crystal  symmetry  system  method  result  expt.
Ti2Ru7  Fmmm  -  HSE12s  cell volume per atom 14 Å³/atom  -
NaIrS2  No. 164  -  HSE06  calculated direct band gap 2.412 eV; polycrystalline shear modulus in the Voigt-Reuss-Hill approximation 43.79 GPa; Young's modulus (Voigt–Reuss–Hill average) 111.3 GPa; C11 192.4 GPa; C12 62.28 GPa; C13 39.48 GPa  -
TiAu4  No. 87  +2% equibiaxial strain in (001), other strain components zero  HSE06  calculated band gap 0.0 eV  -
CoPt  P-3m1  on the lattice of CoNi  PBEsol+DMFT  largest screened d-shell local moment in the paramagnetic phase 0.755 μ_B; maximum instantaneous local moment of a d shell 1.580 μ_B; quasi-particle mass in units of the bare band mass 1.859  -
orthorhombic GeS  -  shear strain of +3.6% between the [100] and [010] directions  HSE06  calculated direct band gap 1.711 eV  unstrained GeS (Pnma): smallest direct gap 1.6 eV (single crystal, room-temperature absorption)
Cu6MgGe  No. 38  -  PET-OMat-S (machine-learned potential)  ΔEf 0.0 eV/atom  -
Cu4Ag2Al9  C2/m  +1.5% uniaxial strain along [010], other dimensions held  CHGNet 0.3.0 (machine-learned potential)  total energy per atom referenced to zero strain 1.302 meV/atom; uniaxial normal stress (compression negative) 1.787 GPa  -
NiTeBr  R3m  on the lattice of RhTeBr  HSE06  total magnetic moment per atom 0.3 μ_B/atom  -